First-principles data

- Be2Ta in Fd-3m, at 9 GPa: RPBE calculated energy gap 0.0 eV
- intermetallic Au3In2 in P-3m1, biaxial ε∥ = +2.4%, (0001) plane: vdW-DF-cx calculated energy gap 0.0 eV
- gallium aluminum arsenide (Ga3AlAs4) in Cm, +1% biaxial strain parallel to (001), zero out-of-plane strain: HSE06@PBE calculated energy gap 1.3 eV; vs observed: Ga0.75Al0.25As (alloy, F-43m): band gap 1.81 eV (film, 300 K, direct, reflectivity)
- pyrargyrite silver thioantimonite in R3c, biaxial ε∥ = -1.6%, (0001) plane: HSE06@PBE calculated energy gap 1.1 eV; vs observed: unstrained Ag3SbS3 (pyrargyrite, R3c): band gap 1.84 eV (powder, diffuse reflectance spectroscopy)
- intermetallic CoAl2 in Cmcm: LAK calculated energy gap 0.0 eV
- cubic barium titanate, pressure: 4 GPa, input structure: I4/mcm: PBEsol calculated energy gap 1.9 eV; vs observed: BaTiO3 (Pm-3m) at ambient pressure: band gap 3.41 eV (thermal gap from high-temperature equilibrium conductivity (above 600 C), conductivity minimum vs PO2)
- Sn3SiO8 in R-3, +3% uniaxial strain along [11-20], other dimensions held: vdW-DF-cx calculated energy gap 0.5 eV
- TaCoAl2 in Fmmm: LDA calculated energy gap 0.0 eV